In₄Ga₃AlAs₈ in P4̄m2, No. 115, +1.5% axial strain in the [110] direction / r²SCAN / E_strain 1.212 meV/atom / longitudinal stress in uniaxial tension (+) or compression (−) 1.016 GPa
Pd₅Pt in P6̄2m, No. 189, at the lattice parameters of Pd₅Ni / r²SCAN / elastic stiffness constant C33 352.8 GPa / elastic stiffness constant C44 35.57 GPa / isotropic Poisson ratio (VRH) 0.417 / vL (polycrystal) 4.645 km/s / transverse acoustic velocity vT in polycrystalline form 1.753 km/s / Debye temperature from elastic wave velocities 243.2 K
SrRh₄P₃ in P4/mmm, No. 123 / MACE-MPA-0 (machine-learned potential) (remark: without LO-TO splitting) / highest phonon wavenumber at q = 0 (without LO–TO splitting) 345 cm^-1
Ag2TlNbO4 in I-42m / SevenNet-l3i5 (machine-learned potential) (remark: without LO-TO splitting) / highest phonon wavenumber at q = 0 (without LO–TO splitting) 728 cm^-1
AlAs in Pa-3 / r²SCAN / isotropic shear modulus μ (Hill approximation) 50.49 GPa / E_Hill 123.3 GPa / elastic stiffness constant C11 138.4 GPa / elastic stiffness constant C12 41.33 GPa / elastic stiffness constant C44 51.84 GPa; vs lab value: AlAs (F-43m): shear modulus = 44 GPa, Young's modulus = 116 GPa
W₃Au in Pm3̄n, No. 223, +0.8% axial strain in the [111] direction / PBEsol / mean atomic volume 16 Å^3/atom
CrIr3Ru2 in Amm2 / r²SCAN / mean atomic volume 14 Å^3/atom
CaPb₂Br₆ in R3̄m, No. 166 / r²SCAN / conduction-band effective mass 0.45 m0
MnIr₃ in I4/mmm, No. 139, ++− spin pattern / PBEsol / mean nearest-neighbor separation 2.669 Å
Ge₂Bi₂S₅, nanosheet, at the lattice parameters of Ge₂Bi₂Se₅ / LDA / theoretical Eg^dir 0.764 eV
C₆H₁₄O₅ in C2, No. 5, at a pressure of 1.5 GPa / LDA / conduction-band effective mass 3.16 m0
TaNb₃Fe₈ in R3m, No. 160, treated as non-magnetic / LDA / density of electronic states g(E) within roughly 0.4 eV on either side of the Fermi level 1.525 states/eV per atom
C₁₆H₂₀S₂ in P1̄, No. 2 / rVV10 (remark: doubtful: the cell isn't fully relaxed) / lowest Γ-point phonon frequency excluding acoustic modes (imaginary reported as negative) 50.75 cm^-1
FeCo2Ni2 in R3m / PBEsol / lowest Γ-point phonon frequency excluding acoustic modes (imaginary reported as negative) 75.33 cm^-1
Sc₄ZrFe₅ in P4/mmm, No. 123, at a pressure of 4 GPa / CHGNet 0.3.0 (machine-learned potential) / mean atomic volume 15 Å^3/atom
Ta₃Nb₂C₅ in Immm, No. 71, +0.75% isotropic strain within the (010) plane / PET-OMat-S (machine-learned potential) / E_strain 2.706 meV/atom / average in-plane stress (σxx + σyy)/2 (tensile > 0) 5.010 GPa
Mn₄CoGe in Cmmm, No. 65 / r²SCAN / net magnetic moment μ 1.9 μ_B/atom
Fe₅CoPd₂Ni₂ in P4/mmm, No. 123, +1% isotropic strain within the (001) plane / PBEsol / net magnetic moment μ 1.7 μ_B/atom
Fe₄Pt in I4/m, No. 87, parallel magnetic moments / AM05 / net magnetic moment μ 2.2 μ_B/atom
In₆WO₁₂ in R3̄, No. 148, +2.4% biaxial strain in (101̄0), no Poisson relaxation / DD-RSH-CAM / theoretical bandgap energy 3.9 eV
CsRbSn2O3 in R-3m, +3.6% shear strain between [1-100] and [0001] / r²SCAN / conduction-band effective mass 0.32 m0
Zr₆RuIn₂ in P6̄2m, No. 189 / HSE06 / lowest Γ-point phonon frequency excluding acoustic modes (imaginary reported as negative) 65.66 cm^-1
CaInF₆ in Fm3̄m, No. 225, +3% isotropic strain within the (001) plane / PBEsol / E_strain 13.12 meV/atom / average in-plane stress (σxx + σyy)/2 (tensile > 0) 3.233 GPa
TaV₅Rh₂ in P4̄m2, No. 115, +2% isotropic strain within the (001) plane / PET-OMAD-S (machine-learned potential) / mean atomic volume 14 Å^3/atom
Ba₂IrO₄ in I4/mmm, No. 139, +2% biaxial strain in (001), no Poisson relaxation / HSE06 / theoretical bandgap energy 0.0 eV; vs lab value: Ba2IrO4 (I4/mmm): band gap = 0.11 eV (film, 295 K, optical absorption edge)
BaCaO₂ in P4/mmm, No. 123 / PBEsol / mean atomic volume 18 Å^3/atom
Hf₂Mn₂N in Cmmm, No. 65, at the lattice parameters of Hf₂Ti₂N / optB86b-vdW / density of electronic states g(E) within roughly 0.2 eV on either side of the Fermi level 0.909 states/eV per atom / spin polarization ratio near the Fermi energy -14.90 % / largest atomic spin magnetic moment 2.918 μB
Mg₅Hg₂Se₇ in R3m, No. 160, at the lattice parameters of Cd₅Hg₂Se₇ / PBEsol / theoretical Eg^dir 0.447 eV
CrRu8 in I4/mmm / PBEsol / lowest Γ-point phonon frequency excluding acoustic modes (imaginary reported as negative) 135.0 cm^-1
Sc₅Sn₃ in P6₃/mcm, No. 193 / PBEsol / mean atomic volume 23 Å^3/atom; vs lab value: volume = 22.85 Å³/atom (diffraction)
La₂TaNbO₈ in P1̄, No. 2 / MACE-MPA-0 (machine-learned potential) / mean atomic volume 14 Å^3/atom
Mg2AgAlSe4 in I-42m / HSE06 (remark: without LO-TO splitting) / highest phonon wavenumber at q = 0 (without LO–TO splitting) 359 cm^-1